Task: estimate the PBE0 result for FeAl₂O₄ (space group No. 227).
Answer: formation energy per atom -2.73 eV atom⁻¹
In experiments on it, the formation enthalpy is -1966.5 kJ/mol (hercynite, 298 K).

Task: estimate the r2SCAN+D4 result for L12 ScRh₃.
Answer: formation energy per atom -0.65 eV atom⁻¹
As measured, ScRh3 (Pm-3m) has a formation enthalpy of -207 kJ/mol (give or take 0.015, by direct synthesis calorimetry).

Q: What does HSE06 give for stibnite Sb2S3 (space group Pnma)?
A: The formation energy per atom is -0.26 eV atom⁻¹.
When it is measured, the formation enthalpy is -151.4 kJ/mol (stibnite, 298.15 K).

Q: What does LDA give for CsBiGeS₄ (space group No. 14)?
A: The formation energy per atom is -0.70 eV atom⁻¹.

Task: estimate the r2SCAN0 result for PbFeO(BO3) (space group Pnma).
Answer: formation energy per atom -2.07 eV atom⁻¹

Q: What does LAK give for PtTe (space group No. 166)?
A: The formation energy per atom is -0.39 eV atom⁻¹.

Q: What does PBE0 give for NaSmP₂S₆ (space group No. 14)?
A: The formation energy per atom is -1.06 eV atom⁻¹.

Task: estimate the optB86b-vdW result for δ-MoN (space group No. 186).
Answer: formation energy per atom -0.61 eV atom⁻¹
In the lab, MoN (phase not stated) shows a formation enthalpy of -70 kJ/mol, or -0.363 eV/atom.

Q: What does LAK give for LiInS₂ (space group No. 33)?
A: The formation energy per atom is -1.22 eV atom⁻¹.

Task: estimate the PBE+D3 result for chalcopyrite CuInS2 (space group I-42d).
Answer: formation energy per atom -0.49 eV atom⁻¹
In the lab, it shows a formation enthalpy of -222 kJ/mol (give or take 0.034, from 902 to 1,110 K, by Knudsen-cell mass spectrometry).

Q: What does BEEF-vdW, with its ensemble's spread give for rock-salt ScN?
A: The formation energy per atom is -1.89 eV atom⁻¹.
Experimentally, ScN (Fm-3m) has a formation enthalpy of -313.8 kJ/mol (cubic, 298 K).

Q: What does revPBE give for ZnB12O14(OH)10 (space group P21/c)?
A: The formation energy per atom is -1.82 eV atom⁻¹.